First-principles data

At the GLLB-SC level, ZnGeN2 (zinc germanium nitride) (I-42d, #122) shows a theoretical smallest direct gap of 2.824 eV. In experiments on ZnGeN2 (Pna21), the band gap is 3.2 eV (powder, diffuse reflectance at room temperature). At the HSE06 level, orthorhombic lanthanum tantalate shows a theoretical widest gap near the Fermi level of 4.968 eV and a theoretical gap between filled and empty levels of 4.968 eV. According to HSE06, a neutral Ga-on-P antisite in Fe5GaP (P4/mmm) (28-atom cell) has a density of states within about 0.4 eV of the Fermi level of 0.366 states/eV per atom, a spin polarisation near the Fermi level of -16.30 %, a net spin moment of the cell of 51.6 μB and a largest spin moment on one atom of 2.810 μB. According to r2SCAN-L, Nb4RhPt3 (P4/mmm, #123) has a density of states within about 0.2 eV of the Fermi level of 0.726 states/eV per atom. According to HSE06, the (111) surface of MgPt3 (Pm-3m) (4.5 Å film) has a theoretical band gap of 0.00 eV. At the PET-OMat-S (machine-learned potential) level, Co substituting for Ta (4-fold site) in Ta5B2P (Fmmm) (1 in 20) shows a substitution energy of 0.25 eV. At the r2SCAN level, ordered Mg0.25Zn0.75WN2 (C2/m, #12) shows a formation energy of -0.60 eV/atom. At the AM05 level, Mn_Mg in MgZr6Al (P4/mmm, #123) (1/4 substitution) (remark: doubtful: it includes the strain energy of another functional's geometry) shows a substitution energy of 0.75 eV. At the r2SCAN level, the RuWO5 (100) surface (Pmma, #51) (film thickness 7.7 Å) shows a surface energy of 0.93 J/m2. At the PET-OMAD-S (machine-learned potential) level, S_i^{0} in Hf3NbS8 (P-3m1, #164) (36-site supercell, all Δμ = 0 relative to the elemental phases) (remark: doubtful: it includes the strain energy of another functional's geometry) shows a formation energy of 1.16 eV. According to r2SCAN, the BaMg2Ga6 (100) surface (Immm, #71) (film thickness 8.6 Å) has a mean distance to the nearest neighbour of 2.646 Å, a distance between the film's outermost nuclei of 6.815 Å and a shortest distance between two atoms of 2.470 Å. At the mBEEF level, V_Ba^{0} (site 1 of 2) in Ba2NH (barium nitride hydride) (R3m, #160) (28-site supercell, all Δμ = 0 relative to the elemental phases) (remark: doubtful: it includes the strain energy of another functional's geometry) shows a formation energy of 3.41 eV. According to HSE06, ordered FeSi3.5Ge0.5As1.5P2.5 (P1, #1) has a median energy of the optical transitions of 4.715 eV. According to MACE-MPA-0 (machine-learned potential), ordered In0.5Al0.5P0.25As0.75 (Cmm2, #35) has a formation energy of -0.37 eV/atom. At the HSEsol level, the Fe6CoPt2Ni (110) surface (P4mm, #99) (film thickness 5.8 Å) (remark: doubtful: it includes the strain energy of another functional's geometry) shows a surface energy of 2.40 J/m2. According to HSEsol, CsLiMgS2 (I-4m2) has an electron effective mass of 0.45 m_e. According to vdW-DF-cx, Cu_Ni (site 2 of 2) in kagome-staircase nickel orthovanadate (1/6 substitution) (remark: doubtful: the moment doesn't fit the electron count, so bands are partly filled on this k-mesh) has a net spin moment of the cell of 10.87 μB and a largest spin moment on one atom of 1.509 μB. According to r2SCAN, the VMo4 (001) surface (C2/m, #12) (film thickness 5.3 Å) has a density of states within about 0.2 eV of the Fermi level of 0.881 states/eV per atom. At the vdW-DF2 level, Nb_Sc in ScPtGa (P-6m2, #187) (1/12 substitution) (remark: doubtful: the cells may differ in a second way, such as a distortion that only some of them made, so their differences needn't come from the stated change) shows a density of states within about 0.4 eV of the Fermi level of 0.592 states/eV per atom. At the r2SCAN level, Sc5FeZn4 (P4/mmm, #123) shows a bulk modulus of 89 GPa. According to r2SCAN, a neutral La interstitial in La4Rh3 (I-43d) (28-atom cell) (remark: doubtful: the average over energy may be far from the value at the Fermi level itself, and can even change the other way) has a density of states within about 0.4 eV of the Fermi level of 0.687 states/eV per atom. According to TASK, LaBiO3 (P21/c, #14) has a theoretical band gap of 2.99 eV. According to PBEsol, Gd_V in V (vanadium) (Im-3m, #229) (1/32 substitution) has a substitution energy of 2.10 eV. According to MS-PBEl, the (010) surface of Sc3NiZn2 (Cmmm) (20.6 Å film) (remark: doubtful: it includes the strain energy of another functional's geometry) has a surface energy of 1.42 J/m2.